Simulation summary

compound, space group, system, method, remark, result, lab value
C1 Mn16 O48 Si15, "P1, no. 1", (11-1) facet, r2SCAN+U, -, surface energy 0.82 J/m2, -
O4 Pt1 Zn2, "Imma, no. 74", -, DFT-r2SCAN, -, volume 11.2 Å³/atom, -
Ag1 Ga7 O28 Si8, "P1, no. 1", -, DFT-r2SCAN, -, formation energy -2.41 eV/atom, -
Lu2 Ni3 Si1, "P6₃/mmc, no. 194", -, DFT-r2SCAN, -, net magnetic moment 0.00 μB/atom, -
O4 Sr1 Y2, "Pnma, no. 62", (302) facet, r2SCAN+rVV10, -, surface energy 1.38 J/m2, -
In1 S3 Si1, "P-31m, no. 162", -, DFT-HSE06, -, calculated least direct gap 2.91 eV; calculated band gap with spin-orbit coupling 2.23 eV, -
O13 S5 Sc2, "P-1, no. 2", -, "the study of doping limits (r2SCAN+rVV10, against HSE06's band edges)", -, n-type doping limit below the conduction-band bottom 1.81 eV; p-type doping limit above the valence-band top 2.08 eV, -
Ca3 In2 O6, "Pbam, no. 55", (010) facet, DFT-r2SCAN, -, surface energy 1.12 J/m2, -
Cd2 Se3 Zn1, "Imm2, no. 44", -, DD-r2SCANH with spin-orbit coupling, -, calculated band gap 1.95 eV, "Cd2 Se3 Zn1 (alloy, P63mc): band gap = 1.99 eV (295 K, photoluminescence)"
Ba1 Fe4 Mn2 O11, "P6₃/mmc, no. 194", -, r2SCAN+U, -, formation energy -1.92 eV/atom, -
Bi2 Pd5, "C2/m, no. 12", (20-1) facet, DFT-r2SCAN, -, work function 4.34 eV, -
Ta3Co, Pm-3n, (310) surface, DFT-r2SCAN, -, surface energy 2.99 J/m2, -
La32 N31 Sb1, "Pm-3m, no. 221", -, DFT-r2SCAN, -, volume 19.2 Å³/atom, -
Cd3 Cs1 Sn2, "C2/m, no. 12", (001) facet, DFT-r2SCAN, "on (001), O next to Cs, H to Sn", energy of H2O's fragments side by side in r2SCAN 0.24 eV, -
Mg2 O3 V1, "P-3m1, no. 164", (10-12) facet, the study of adsorption in HSE06 (starting from r2SCAN's structures), -, adsorption energy of OH by HSE06 -0.99 eV, -
A15 Mo₃Si, "Pm-3n, no. 223", (100) facet, DFT-PBEsol, -, surface energy 2.93 J/m2, -